When CoNbTe₂ (Cmce, no. 64) is calculated with r2SCAN+D3(BJ), the average volume per atom is 22.1 Å3/atom. As measured, it has a volume of 22.05 Å³/atom (diffraction).
When NbYbO₄ (I4₁/amd, no. 141) is calculated with r²SCAN, the average volume per atom is 13.9 Å3/atom.
When Ni6Ag2Co3CuSn4 (Cm) is calculated with r²SCAN (remark: doubtful), the average volume per atom is 13.8 Å3/atom.
We ran r²SCAN on AgLa₃Mg₂ (P4/mmm, no. 123) and found that its average volume per atom is 30.1 Å3/atom.
We ran PET-OMAD-S (machine-learned potential) on Zn₂PdCu₃Ca (Fmm2, no. 42) and found that its average volume per atom is 14.7 Å3/atom.
We ran r²SCAN on NiBe₃Mg₃O₈ (C2/m, no. 12) and found that its average volume per atom is 8.2 Å3/atom.
When AgRuScY (P4mm, no. 99) is calculated with GGA-PBEsol, the average volume per atom is 19.3 Å3/atom.
We ran PET-MAD-S 1.6 (machine-learned potential) on VY₂AsO₈ (I4̄, no. 82) and found that its average volume per atom is 11.7 Å3/atom.
When NbMoAl2 (P4mm) is calculated with GGA-PBEsol, the average volume per atom is 16.0 Å3/atom.
We ran PET-MAD-S 1.6 (machine-learned potential) on YSc3Te8 (C2) and found that its average volume per atom is 28.2 Å3/atom.
When CuNaC₂ (P4/mmm, no. 123) is calculated with r²SCAN, the average volume per atom is 17.0 Å3/atom.
When Li4CaSc3 (Cmmm) is calculated with HSE, the average volume per atom is 23.4 Å3/atom.
When In₂Pd₄La (I4/mmm, no. 139) is calculated with MACE-MPA-0 (machine-learned potential), the average volume per atom is 19.9 Å3/atom.
When Sc6Sb5Se (C2/m) is calculated with r²SCAN, the average volume per atom is 24.6 Å3/atom.
We ran r²SCAN on MnCs₂Br₆ (Fm3̄m, no. 225) and found that its average volume per atom is 34.5 Å3/atom.
When Pt₃NiSc₄Se₁₄ (R3̄m, no. 166) is calculated with r²SCAN, the average volume per atom is 21.8 Å3/atom.
We ran PET-MAD-S 1.6 (machine-learned potential) on Sn₂SrBaF₁₂ (R3̄m, no. 166) and found that its average volume per atom is 14.4 Å3/atom.
When Pb₂SnGe₂Si (Cm, no. 8) is calculated with SevenNet-l3i5 (machine-learned potential) (remark: doubtful: it relaxed to a cell whose proportions differ from the given one's by over 8%), the average volume per atom is 30.8 Å3/atom.
When Fe₂TiZrH₂ (C2/m, no. 12) is calculated with SOGGA11, the average volume per atom is 10.7 Å3/atom.
We ran GGA-PBEsol on Ag₃MoS₄ (Fmm2, no. 42) and found that its average volume per atom is 21.8 Å3/atom.
When Fe2P2O7 (C2/m) is calculated with PET-OMat-S (machine-learned potential) (remark: doubtful: it relaxed to a cell whose proportions differ from the given one's by over 8%), the average volume per atom is 11.5 Å3/atom. Measurements on Fe2P2O7 (P21/c) find a volume of 10.37 Å³/atom (296 K, diffraction).
We ran PET-OMAD-S (machine-learned potential) on wurtzite HgTe and found that its average volume per atom is 34.6 Å3/atom. As measured, HgTe (F-43m) has a volume of 33.85 Å³/atom (diffraction).
We ran PET-OMat-S (machine-learned potential) on La2CoAg (P21/m) (remark: doubtful: it relaxed to a cell whose proportions differ from the given one's by over 8%) and found that its average volume per atom is 25.8 Å3/atom.
We ran PET-OMat-S (machine-learned potential) on Au₃CuZr₂ (P4mm, no. 99) and found that its average volume per atom is 18.3 Å3/atom.
We ran r²SCAN on ordered Zr₀.₅Ti₀.₅Si₂ (P1̄, no. 2) and found that its average volume per atom is 15.6 Å3/atom.
We ran PET-OMat-S (machine-learned potential) on Sn₂BaTe₃ (P3̄m1, no. 164) and found that its average volume per atom is 36.8 Å3/atom.
When Pd₃ZnPu₂ (R3̄m, no. 166) is calculated with SevenNet-0 (machine-learned potential) (remark: doubtful: it relaxed to a cell whose proportions differ from the given one's by over 8%), the average volume per atom is 19.7 Å3/atom.
We ran r²SCAN on ZnCuPt₂Sc₄ (R3̄m, no. 166) and found that its average volume per atom is 17.6 Å3/atom.
When Co₄Nb₄SiGe₃ (P4̄3m, no. 215) is calculated with GGA-PBEsol, the average volume per atom is 14.8 Å3/atom.
We ran HSE on SrCu2SiS4 (I-42m) and found that its average volume per atom is 20.0 Å3/atom.
We ran r²SCAN on VPd5 (Cmmm) and found that its average volume per atom is 14.7 Å3/atom.
We ran SevenNet-0 (machine-learned potential) on Co₂YB₂C (I4/mmm, no. 139) and found that its average volume per atom is 10.8 Å3/atom.